Simulation summary

Cd3Mg2S4Te (R3m) | mBJ | theoretical smallest direct gap: 1.843 eV
hexagonal ZnO (P6_3/m, hexagonal) | HSE06 | theoretical smallest direct gap: 2.722 eV; vs experimental value: ZnO (P63mc): band gap = 3.37 eV (powder, 10 K, photoluminescence)
monoclinic SnSSe (P2_1/m, monoclinic) | r2SCAN+rVV10 | theoretical smallest direct gap: 1.275 eV
KN3 (R-3m) | MVS | theoretical smallest direct gap: 5.415 eV
GaAsS4 (I-4), at 4.5 GPa | HSE06 | theoretical smallest direct gap: 3.045 eV
tetragonal TiMgK2Te4 (I-42m, tetragonal) | HSE06 | theoretical smallest direct gap: 2.024 eV
trigonal Hf3SSe5 (P3m1, trigonal) | LDA | theoretical smallest direct gap: 1.100 eV
hexagonal MgBaPH (P6_3mc, hexagonal) | GGA-PBEsol | theoretical smallest direct gap: 1.507 eV